DFT results

Q: What does PBE give for Ga2BP3 (space group Pm)?
A: The hole mass (harmonic mean over directions) is 0.238 m_e.

Q: What does r2SCAN+D4 give for a neutral H_i center in Cd3Zn2S5 (space group Cm) (30-atom cell, from the pure elements) (remark: doubtful: it includes the strain energy of another functional's geometry)?
A: The formation energy is 2.19 eV.

Task: estimate the PET-OMat-S (machine-learned potential) result for a neutral N vacancy in Zr3CN (space group R3c) (30-atom cell, from the pure elements).
Answer: formation energy 3.73 eV

Measurements on TiSi2 (Fddd) find a formation enthalpy of -160 kJ/mol, or -0.554 eV/atom (mass spectrometry).
Q: What does r²SCAN give for C49 TiSi2 (remark: doubtful: it includes the strain energy of another functional's geometry)?
A: The formation energy is -0.54 eV/atom.